Calculated properties

Calculations on Rb2PtCl6 (space group Fm-3m) (on the lattice of K2PtCl6) with GW (G0W0@PBE) yield a calculated energy gap of 3.97 eV.
With r2SCAN, we obtain for Ag3Cu4Al3 (space group P3m1, #156) ((0001) in-plane biaxial strain of +1.5%) a calculated energy gap of 0.00 eV.
Calculations on rock salt sodium bromide with PBE+D3(BJ) yield a one-third of the trace of the high-frequency dielectric tensor of 2.908, a zero-frequency electronic refractive index (directional average) of 1.705 and a ne − no of 0.000. Experiment gives it an electronic permittivity of 2.59 and a refractive index of 1.641 (at 589 nm, 298 K).
With vdW-DF-cx, we obtain for L10 CoNi (space group P4/mmm, #123) (remark: without LO-TO splitting) a highest phonon wavenumber at q = 0 (without LO–TO splitting) of 317 cm⁻¹.
With Stillinger-Weber (force field), we obtain for a two-dimensional crystal of WMoS3Se (uniaxial strain of -1.6% in the sheet plane, transverse to the shortest primitive vector) a strain energy per atom of 2.553 meV atom⁻¹ and a uniaxial stress (tension positive) of -1.772 N/m.
With r2SCAN, we obtain for TiV2NbO8 (space group Immm, #71) a magnetic moment of 0.25 Bohr magnetons per atom.
With LDA, we obtain for MgZnO2 (space group P3m1, #156) (uniaxial strain ε = +1.6% along [0001]) an atomic volume of 11.6 Å^3/atom.
Calculations on SnGeSe4 (space group P21/c) (+1.6% uniaxial strain along [010], other dimensions held) with PBEsol yield a mean nearest-neighbour distance of 2.566 Å, a minimum distance from Ge to its nearest neighbors of 2.787 Å and a longest Ge–neighbour distance in the first coordination sphere of 2.809 Å.
With PBEsol, we obtain for Mg3Zn5O8 (space group P3m1, #156) (applied [11-20]–[0001] shear of +1.5%) a hole effective mass (harmonic mean over directions) of 0.910 m_e, a strain energy per atom of 0.321 meV atom⁻¹ and a shear component of the stress tensor of 0.611 GPa.
Calculations on WMo3 (space group Cmmm) (-4.5% uniaxial strain along [010], other dimensions held) with PET-OMAD-S (machine-learned potential) yield a strain energy per atom of 42.51 meV atom⁻¹ and a σ (uniaxial, tension positive) of -20.60 GPa.
Calculations on ScAl3N4 (space group Cm, #8) (in the GaAl3N4 lattice) with LDA yield a me* of 1.08 m_e.
With PBE, we obtain for InGaO3 (space group R3c) a formation energy of -1.65 eV/atom.
Calculations on Sr2CeWS6 (space group P4/mmm, #123) with SevenNet-0 (machine-learned potential) yield a formation energy of -1.24 eV/atom.
With r2SCAN, we obtain for In5AlAs6 (space group P-4m2) (at 6 GPa) an a-axis length of 4.154 Å, a unit cell dimension c of 17.59 Å, a density of 5.746 g/cm^3, a mean nearest-neighbour distance of 2.530 Å and an average of the 4 shortest interatomic distances from the As site of 2.544 Å.
Calculations on sodium metasilicate (space group Cmc21, #36) ((010) in-plane biaxial strain of +1%) with WC yield a me* of 0.47 m_e.
Calculations on La2ScInO6 (space group P4/mmm, #123) with MACE-MPA-0 (machine-learned potential) yield a shear modulus (VRH average) of 74.88 GPa, a VRH-averaged elastic modulus E of 193.6 GPa, an elastic modulus C11 of 259.7 GPa, an elastic modulus C12 of 135.0 GPa, an elastic modulus C13 of 79.54 GPa and an elastic modulus C33 of 296.1 GPa.
Calculations on Cu2InGaO4 (space group P-3m1, #164) (uniaxial strain ∥ [0001]: +1.5%, transverse dimensions constant) with GW (G0W0@PBE) yield a calculated minimum direct energy gap of 2.087 eV.
With GW (G0W0@LDA), we obtain for LiNaO (space group P4/nmm, #129) a calculated energy gap of 5.96 eV.
With PBEsol, we obtain for Pt2Ir2GeSi3 (space group Pm, #6) (in the Pt2Ni2GeSi3 lattice) a mean nearest-neighbour distance of 2.377 Å and an average of the 10 shortest interatomic distances from the Ir site of 2.595 Å.
With rSCAN, we obtain for wolframite-type scandium niobate (space group P2/c, #13) a calculated minimum direct energy gap of 3.786 eV. When it is measured, the band gap is 4.8 eV (monoclinic wolframite-type, powder, UV-vis diffuse reflectance).
Calculations on ZrSeS (space group P-3m1, #164) with PBE+D3(BJ) yield a shear modulus (VRH average) of 26.28 GPa, a VRH-averaged elastic modulus E of 63.77 GPa, an elastic modulus C11 of 117.9 GPa, an elastic modulus C12 of 22.25 GPa, an elastic modulus C13 of 10.18 GPa and an elastic modulus C33 of 47.54 GPa.
With PBE, we obtain for CeSi (space group Pnma) (-3% uniaxial strain along [010]) an a-axis length of 8.300 Å, a unit-cell edge length b of 3.772 Å, a unit cell dimension c of 5.858 Å, a density of 6.092 g/cm^3, a mean nearest-neighbour distance of 2.730 Å and a minimum distance from Ce to its nearest neighbors of 3.019 Å. In the lab, CeSi (Pnma) shows a = 8.3, b = 3.955, c = 5.952 Å (diffraction, on the paper's own axes). In the lab, unstrained CeSi (Pnma) shows a density of 5.67 g/cm³ (X-ray density).
With PBEsol, we obtain for a two-dimensional crystal of WSSe (biaxial strain ε∥ = +1.2%) a minimum optical phonon frequency ω_min at the Γ point (imaginary modes negative) of 200.8 cm⁻¹.
Calculations on K5AgSe3 (space group P-62m, #189) with PW91 yield a calculated energy gap of 1.12 eV.